First-principles data

crystal	symmetry	system	method	remark	result	expt.
KTiO2	R-3m	-	r²SCAN	-	mass density 3.93 g/cm³; energy above the lowest-energy combination of other phases 103 meV atom⁻¹; cohesive energy of the solid 5.39 eV atom⁻¹; DOS(E_F) 0.22 per eV per atom	-
Sr2LaCu2Si2S	R-3m	-	r²SCAN	-	net spin moment 0.00 μB per atom	-
GeSiTe2	R3m	-	r²SCAN+rVV10	-	net spin moment 0.00 μB per atom	-
Hf2TiNbN4	R-3m	-	r²SCAN	-	shear modulus μ 169 GPa; elastic modulus 424 GPa	-
Hf3NH2	R-3m	-	GGA-PBEsol	-	mass density 12.87 g/cm³; energy above the lowest-energy combination of other phases -1 meV atom⁻¹; DOS(E_F) 0.29 per eV per atom	-
Zr3BeAlC4	R3m	-	r²SCAN+rVV10	-	mass density 5.66 g/cm³; energy above the lowest-energy combination of other phases 12 meV atom⁻¹; cohesive energy of the solid 7.04 eV atom⁻¹; DOS(E_F) 0.11 per eV per atom	-
ScVC2	P63/mmc	-	r²SCAN	-	mass density 4.70 g/cm³; energy above the lowest-energy combination of other phases -26 meV atom⁻¹; cohesive energy of the solid 6.63 eV atom⁻¹; DOS(E_F) 0.32 per eV per atom	-
YCuO3	Pnma	-	r²SCAN+U	-	calculated Kane energy at the minimum direct band gap 0.00 eV; calculated absorption onset relative to the band gap 0.25 eV; optical anisotropy Δn (589 nm) 1.095; refractive index at 589 nm 2.89	-
Ir2InP	Pmmn	(100) face	r²SCAN	-	specific surface energy 1.48 J m⁻²	-
Bi2FeNb3O12	Pc	-	r²SCAN+U	-	largest atomic magnetic moment 3.97 Bohr magnetons; saturation magnetization 0.00 T; ferromagnetic stabilization energy relative to the lowest competing magnetic order -6.7 meV per magnetic atom	-
Ga3AlTeSe3	P3m1	-	DD-r²SCANH with spin-orbit coupling	-	bandgap difference (lowest direct − fundamental, DD-r2SCANH) 0.18 eV	-
YCuO2	R-3m	temperature: 300	Boltzmann equation in PET-MAD, on a structure that the potential relaxed and DFT didn't	-	average κ_L at 300 K (MLIP, BTE) 21.30 W/m·K; highest principal lattice thermal conductivity at 300 K from the Peierls–Boltzmann equation with a machine-learned force field 24.75 W/m·K; lattice thermal conductivity along the least conductive direction at 300 K (BTE, machine-learned potential) 19.57 W/m·K; ratio of κ_L along the most conductive direction to that along the least conductive at 300 K (Boltzmann transport, ML interatomic potential) 1.26; average isotopically pure lattice thermal conductivity at 300 K (BTE, machine-learning potential) 21.51 W/m·K; average fractional linewidth Γ/ω at T = 300 K from the phonon BTE with an ML potential 1.68 %	-
TaAlSi	Fdd2	-	r²SCAN	-	atomic volume 15.3 Å³ per atom	-
Ga4Hf3Ge2O16	C2/m	-	r²SCAN	-	atomic volume 11.3 Å³ per atom	-
ZrTeO4	C2/c	(110) face	r²SCAN	-	E_vac − E_VBM 5.41 eV	-
Mg2PdAgGeSb	P21/m	-	r²SCAN+rVV10	-	shear modulus μ 20 GPa; elastic modulus 55 GPa	-
Ca2InGa	Fm-3m	-	GGA-PBEsol	-	mass density 4.30 g/cm³; energy above the lowest-energy combination of other phases 31 meV atom⁻¹; DOS(E_F) 0.45 per eV per atom	-
ScPtIn	P-62m	-	r²SCAN	-	r2SCAN logarithmically averaged phonon energy ħω_log 11.5 meV; clean-limit London penetration depth (r2SCAN) 68 nm; clean-limit coherence length (r2SCAN) 95 nm; r2SCAN superconducting gap anisotropy on the Fermi surface 58 %; electron–phonon coupling constant times mean square phonon energy in r2SCAN 173 meV²	-
LaGeAsO6	P-6c2	-	r²SCAN	-	calculated smallest direct gap 4.92 eV	-
CaN4	I4/mmm	-	r²SCAN	-	K_0 61 GPa	-
SrIn2Se2S2	F222	-	r²SCAN+rVV10	-	net spin moment 0.00 μB per atom	-
Th4GeTeSe2	P4/mmm	-	r²SCAN+rVV10, from the optical spectrum	-	free-carrier plasma frequency ω_p 4.53 eV	-
paratellurite (tellurium dioxide)	-	-	HSE	-	calculated band gap 4.15 eV	band gap = 3.58 eV (powder, 295 K, diffuse reflectance)
FeTi6SbO16	P2	-	r²SCAN+U	the magnetic order is undecided	net spin moment 0.21 μB per atom	-